Computed values

As measured, MoO3 (orthorhombic alpha-MoO3, Pnma) has a smallest direct gap of 3.2 eV (nanostructure, diffuse reflectance spectroscopy). When MoO₃-II (space group P2₁/m) (uniaxial [010] strain of +1.6%) is calculated with GW (G0W0 from PBE), the calculated smallest direct gap is 3.903 eV. When trigonal Cs₃BiSbBr₉ (space group P3m1) (shear strain of +3.38% between the [112̄0] and [11̄00] directions) is calculated with r2SCAN+D3(BJ), the calculated smallest direct gap is 2.461 eV. We ran PBE0@PBE on Janus SnSSe (space group P3m1) (under 1 GPa pressure) and found that its calculated smallest direct gap is 2.565 eV. When K4ZnP2 (space group R-3m) (+1% biaxial strain in the (0001) plane, other dimensions held) is calculated with HSE06@PBE, the calculated smallest direct gap is 1.709 eV.